PBE+U run on ordered scheelite-type bismuth iron molybdate finished: formation energy = -1.8 eV atom⁻¹
revPBE run on Li(H2SeO3)(HSeO3) (Pc) (remark: it relaxed far from the starting structure) finished: formation energy = -0.9 eV atom⁻¹ [experiment: formation enthalpy -1371.7 kJ/mol (single crystal, 298.15 K, solution calorimetry)]
r2SCAN0 run on B3 beryllium monosulfide finished: calculated band-gap energy = 5.0 eV [experiment: band gap 5.5 eV]
revPBE+D3 run on BaZnP₂O₇ (barium zinc diphosphate) (No. 2) finished: static dielectric constant ε_0 = 10
G0W0@PBE run on KSb (No. 14), on the r2SCAN+rVV10 structure finished: calculated minimum vertical gap between the valence and conduction bands = 1.39 eV [experiment: band gap 0.9 eV]
CAM-B3LYP run on Cu₃N (cuprous nitride) (No. 221), on the r2SCAN structure finished: calculated band-gap energy = 3.4 eV [experiment: optical gap 1.92 eV (anti-ReO3, UV-vis absorption)]
MS2 run on Cs₃Sb₂Br₉ (caesium antimony bromide) (No. 164) finished: formation energy = -1.3 eV atom⁻¹
PBEsol run on gahnite (zinc aluminate) finished: formation energy = -2.7 eV atom⁻¹ [experiment: formation enthalpy -2071 kJ/mol (298 K)]
PBE0 run on β-Ti3Au (Pm-3n) finished: magnetization M = 0.0 μ_B/atom
OFR2 run on spinel Yb₂CdS₄ finished: spin magnetic moment of Yb = 0.54 μB
r2SCAN0 run on BaSm₂CuO₅ (No. 62) finished: length of lattice vector a = 12.333 Å, cell parameter along the b axis = 5.735 Å, lattice constant c = 7.254 Å [experiment: a = 12.405, b = 5.744, c = 7.283 Å (diffraction, on the paper's own axes)]
HSEsol run on orthorhombic zinc monoantimonide finished: length of lattice vector a = 6.133 Å, cell parameter along the b axis = 7.686 Å, lattice constant c = 8.073 Å [experiment: a = 6.205, b = 7.746, c = 8.103 Å (orthorhombic ZnSb, 300 K, powder XRD, on the paper's own axes)]
vdW-DF3-opt2 run on K₂FeGe₃Se₈ (No. 4) finished: spin magnetic moment of Fe = 3.06 μB
vdW-DF3-opt2 run on BaMn2As2 (I4/mmm) finished: mean atomic volume = 22 Å³/atom
HSE06 run on LiNb₃O₈ (lithium triniobate) (No. 14) finished: calculated band-gap energy = 4.7 eV [experiment: band gap 3.71 eV (powder, diffuse reflectance)]
PBE0 run on ScSI (No. 59), on the r2SCAN+rVV10 structure finished: calculated band-gap energy = 3.3 eV
revPBE+D3 run on fergusonite lanthanum orthoniobate finished: formation energy = -3.1 eV atom⁻¹
PBE+D3 run on gadolinium orthoaluminate perovskite finished: mean atomic volume = 10 Å³/atom [experiment: volume 10.38 Å³/atom (295 K, diffraction)]
r²SCAN run on C40 niobium disilicide (No. 180) finished: mean atomic volume = 15 Å³/atom [experiment: volume 14.60 Å³/atom (diffraction)]
revPBE run on spinel CdCr2Se4 (Fd-3m) finished: magnetization M = 0.9 μ_B/atom [experiment: saturation moment per atom 0.8443 μB (single crystal, 4.5 K, dc saturation magnetization at 60 kOe)]
RPBE run on B2 MgAg (No. 221) finished: formation energy = -0.2 eV atom⁻¹ [experiment: formation enthalpy -36.9 kJ/mol, or -0.191 eV per atom (at 273 K, by solution calorimetry)]
PBE run on Zn₂In₂S₅ (No. 160) finished: mean atomic volume = 23 Å³/atom [experiment: volume 22.00 Å³/atom (diffraction)]
LDA run on brucite MDH (No. 164) finished: top Γ-point phonon frequency ν_max with the long-range dipole-dipole (LO-TO) correction = 3677 cm⁻¹
r2SCAN+D4 run on Nb3Br8 (R-3m) finished: mean atomic volume = 26 Å³/atom [experiment: volume 25.64 Å³/atom (diffraction)]
vdW-DF2 run on CeSn₃ (No. 221) finished: spin magnetic moment of Ce = 1.05 μB
PBE+D3 run on C15 LuAl₂ finished: formation energy = -0.5 eV atom⁻¹
PBEsol run on CrP₄ (chromium tetraphosphide) (No. 15) finished: formation energy = -0.4 eV atom⁻¹
r²SCAN run on CrB-type ZrNi finished: length of lattice vector a = 3.268 Å, cell parameter along the b axis = 10.025 Å [experiment: a = 3.262, b = 9.972, c = 4.103 Å (orthorhombic Cmcm, 300 K, powder XRD, on the paper's own axes)]
r2SCAN+D3 run on uraninite (uranium(IV) oxide) finished: isotropic shear modulus = 88.7 GPa, E_iso = 232 GPa, Poisson's ratio of a randomly oriented polycrystal = 0.309, stiffness matrix element C11 = 376 GPa, stiffness matrix element C12 = 117 GPa, stiffness matrix element C13 = 117 GPa [experiment: shear modulus 83 GPa (isotropic average of measured elastic constants), Young's modulus 192.9 GPa (ceramic, 298 K, sample density 10.37 g/cm3), Poisson's ratio 0.3, C11 389.3 GPa (experiment of Fritz), C12 118.7 GPa (experiment of Fritz)]
RPBE run on GdVO4 (I41/amd) finished: length of lattice vector a = 7.364 Å, lattice constant c = 6.419 Å [experiment: a = 7.211, c = 6.35 Å (zircon type, X-ray diffraction)]
revTPSS run on Cs₃As (tricesium arsenide) (No. 185) finished: formation energy = -0.3 eV atom⁻¹
vdW-DF-cx run on tetragonal CsO2 (I4/mmm) finished: magnetization M = 0.3 μ_B/atom